First-principles data

Within MACE-MPA-0+D3(BJ) (machine-learned potential), BaHfO₆SrTi (space group P4₂/mmc, No. 131) is found to have an average volume per atom of 13 A^3/atom.

Within DFT (PBEsol), GaMn₃N (space group Pm3̄m, No. 221) (without spin polarization) is found to have an average volume per atom of 10 A^3/atom. In experiments on GaMn3N (Pm-3m), the volume is 11.85 Å³/atom (diffraction).

Within MACE-MPA-0 (machine-learned potential), FeCoNi2B4 (space group Pmm2) (Pmm2 order with 40% unlike pairs) is found to have an average volume per atom of 8 A^3/atom.

Within DFT (PBEsol), CaFeLa₂O₆ (space group R3̄, No. 148) is found to have an average volume per atom of 13 A^3/atom.

Within DFT (PBE), Al₇CoNi₄ (space group P2/m, No. 10) (under an applied pressure of 4 GPa) is found to have an average volume per atom of 14 A^3/atom.

Within CHGNet 0.3.0 (machine-learned potential), AlGa₆Sb₇ (space group Imm2, No. 44) is found to have an average volume per atom of 30 A^3/atom.

Within r2SCAN+rVV10, CuO (space group P4/nmm, No. 129) is found to have an average volume per atom of 11 A^3/atom. Experimentally, CuO (C2/c) has a volume of 10.13 Å³/atom (diffraction).

Within DFT (PBEsol), HfO₈Si₂Zr (space group Cm, No. 8) is found to have an average volume per atom of 12 A^3/atom.

EuGe₂Ni₂ (space group I4/mmm, No. 139) (uniaxial strain ∥ [110]: -1.5%) was studied in SevenNet-l3i5 (machine-learned potential), where its average volume per atom equals 17 A^3/atom.

S₄SnZr (space group P2/m, No. 10) (under an applied pressure of 2 GPa) was studied in PET-MAD-S 1.6+D3(BJ) (machine-learned potential), where its average volume per atom equals 22 A^3/atom.

Within SevenNet-0 (machine-learned potential), LaO₈ScTa₂ (space group Cm, No. 8) (uniaxial strain ∥ [001]: +1.5%) is found to have an average volume per atom of 14 A^3/atom.

LiOH (space group P4/nmm) (-0.75% uniaxial strain along [100]) was studied in PBE+D3(BJ), where its average volume per atom equals 8 A^3/atom. Experiment gives unstrained LiOH (P4/nmm) a volume of 9.08 Å³/atom (diffraction).